{"formula": "B5PAs3Sb", "sg": "R3m", "xc": "DFT-HSE06", "calculated band gap [eV]": 1.1}
{"formula": "AgCu3Al2", "sg": "Cmmm", "xc": "DFT-PBEsol", "volume [Å³/atom]": 13}
{"formula": "Mg2Rh4ZnSi", "sg": "P4/mmm", "xc": "DFT-PBEsol", "elastic constant C33 [GPa]": 274.2, "elastic constant C44 [GPa]": 95.34, "Poisson's ratio (Hill average)": 0.285, "longitudinal speed of sound in a polycrystal [km/s]": 5.905, "transverse speed of sound in a polycrystal [km/s]": 3.239, "elastic Debye temperature [K]": 452.6}
{"formula": "Pb3SSe2", "sg": "C2/c", "xc": "DFT-PBEsol", "elastic Debye temperature [K]": 212.7}
{"formula": "TaIrCuAl", "sg": "F-43m", "xc": "B3PW91", "volume [Å³/atom]": 15}
{"formula": "Rh3PdGa2", "sg": "P2/m", "xc": "DFT-r2SCAN", "energy of formation [eV/atom]": -0.5}
{"formula": "Ta2WGeSi5", "sg": "C2", "xc": "DFT-PBEsol", "phonon-limited resistivity at 300 K [μΩ cm]": 36}
{"formula": "HfZr3Se6Te2", "sg": "P3m1", "case": "(0001) in-plane biaxial strain of +1.5%", "xc": "rVV10", "density of states within about 0.4 eV of the Fermi level [states/eV per atom]": 0.254, "energy relative to the unstrained cell [meV/atom]": 4.199, "mean in-plane stress, positive in tension [GPa]": 1.577}
{"formula": "Cs2MgGeTe4", "sg": "I-42m", "xc": "DFT-PBEsol", "volume [Å³/atom]": 37}
{"formula": "BaHfAs2O8", "sg": "P-3", "xc": "DFT-PBEsol", "remark": "without LO-TO splitting", "top optical phonon [cm-1]": 953}
{"formula": "CsRbCd2As2", "sg": "P4mm", "xc": "MGGAC", "hole mass (harmonic mean over directions) [m_e]": 0.525}
{"formula": "Pb4MgTeSe4", "sg": "I4/m", "xc": "GFN1-xTB (tight binding)", "bulk modulus [GPa]": 77}
{"formula": "VMoIrCu", "sg": "Pmmm", "xc": "DFT-HSE06", "bulk modulus [GPa]": 264}
{"formula": "Cd5ZnO6", "sg": "P-4m2", "xc": "DFT-HSE06", "calculated band gap [eV]": 1.7, "measured": "Cd5ZnO6 (alloy, Fm-3m): optical gap 2.88 eV (film, optical absorption)"}
{"formula": "Rh10NiPt", "sg": "I4/mmm", "xc": "r2SCAN+rVV10", "density of states within about 0.4 eV of the Fermi level [states/eV per atom]": 1.292, "spin polarisation near the Fermi level [%]": -2.99, "largest spin moment on one atom [μB]": 0.975, "energy of mixing from Rh5Pt and Rh5Ni in the P4/mmm structure [meV/atom]": -11.38}
{"formula": "CaTl2Br4", "sg": "C2/m", "xc": "DFT-PBEsol", "volume [Å³/atom]": 33}
{"formula": "Li2PbSe2", "sg": "P-3m1", "xc": "DFT-PBEsol", "hole mass (harmonic mean over directions) [m_e]": 0.467, "shear modulus (Hill average) [GPa]": 24.20, "Young's modulus (Hill average) [GPa]": 61.05, "elastic constant C11 [GPa]": 71.22, "elastic constant C12 [GPa]": 24.43}
{"formula": "PtAu3", "sg": "C2/m", "case": "+2.4% biaxial (001) strain at constant perpendicular cell length", "xc": "DFT-PBEsol", "remark": "doubtful: the average over energy may be far from the value at the Fermi level itself, and can even change the other way", "density of states within about 0.2 eV of the Fermi level [states/eV per atom]": 0.413}
{"formula": "MgZn3Te4", "sg": "R3m", "xc": "AM05", "lowest optical phonon at the zone centre (negative if imaginary) [cm⁻¹]": 27.30}
{"formula": "TaNi5", "sg": "F-43m", "case": "under uniaxial strain of +2.4% in the [111] direction", "xc": "EAM (force field)", "volume [Å³/atom]": 12}
{"formula": "Sr2Li2CoO2S2", "sg": "I4/mmm", "case": "+0.75% uniaxial strain along [001]", "xc": "DFT-PBEsol", "net moment [μB/atom]": 0.2}
{"formula": "Pt2Si", "sg": "P-62m", "xc": "DFT-r2SCAN", "volume [Å³/atom]": 15, "measured": "Pt2Si (I4/mmm): volume 15.49 Å³/atom (diffraction)"}
{"formula": "In4NP2Bi", "sg": "P3m1", "xc": "TM", "remark": "doubtful", "density of states within about 0.2 eV of the Fermi level [states/eV per atom]": 0.212}
{"formula": "BaSrCa2Cu", "sg": "P4/mmm", "xc": "r2SCAN+SOC", "volume [Å³/atom]": 42}